DFT results

HSE gives monoclinic CdZn2AsI3 (Pm, no. 6) a calculated direct band gap of 2.33 eV, a calculated fundamental gap including spin–orbit effects of 2.21 eV and a calculated direct gap Eg,dir with spin-orbit coupling included of 2.21 eV. r2SCAN+rVV10 predicts that orthorhombic BeAsBr (Cmcm, no. 63) has a calculated direct band gap of 1.58 eV. HSE gives cubic CaZrF6 (Fm-3m, no. 225) a calculated direct band gap of 9.26 eV and a calculated fundamental gap including spin–orbit effects of 9.22 eV. HSE predicts that orthorhombic ZrO2 (Pnma, no. 62) has a calculated direct band gap of 5.95 eV and a calculated fundamental gap including spin–orbit effects of 5.80 eV. In experiments on ZrO2 (monoclinic, P21/c), the smallest direct gap is 5.3 eV (electron energy loss spectroscopy). In experiments on ZrO2 (phase not stated), the band gap is 5.8 eV. HSE gives monoclinic Na3Mg2TaO6 (C2/m, no. 12) a calculated direct band gap of 6.19 eV, a calculated fundamental gap including spin–orbit effects of 6.02 eV and a calculated direct gap Eg,dir with spin-orbit coupling included of 6.12 eV. r2SCAN+U gives triclinic Li2FeV(P2O7)2 (P1, no. 1) a calculated direct band gap of 1.39 eV. HSE gives K2NaYF6 (Fm-3m) a calculated direct band gap of 8.58 eV and a calculated fundamental gap including spin–orbit effects of 8.57 eV. HSE predicts that cubic Ba2YAmO6 (Fm-3m, no. 225) has a calculated direct band gap of 3.36 eV. HSE gives monoclinic Li5Co3O8 (C2/m, no. 12) a calculated direct band gap of 2.30 eV. HSE predicts that cubic Rb2PaUS6 (Fm-3m, no. 225) has a calculated direct band gap of 1.65 eV. HSE gives TbPSe4 (P-1) (remark: 4f levels left out) a calculated direct band gap of 2.04 eV. r²SCAN gives hexagonal SrF2 (P-62m, no. 189) a calculated direct band gap of 7.70 eV. r2SCAN+rVV10 predicts that monoclinic Cs2U2SnTe6 (C2/m, no. 12) has a calculated direct band gap of 0.10 eV. r2SCAN+rVV10 gives triclinic C13H19BO3 (P-1, no. 2) a calculated direct band gap of 4.25 eV. HSE gives orthorhombic RbSi2O4(OH) (Pna2_1, no. 33) a calculated direct band gap of 6.72 eV and a calculated fundamental gap including spin–orbit effects of 6.72 eV. HSE gives Ca3PtBi2 (Pnma) a calculated direct band gap of 0.28 eV, a calculated fundamental gap including spin–orbit effects of 0.10 eV and a calculated direct gap Eg,dir with spin-orbit coupling included of 0.21 eV.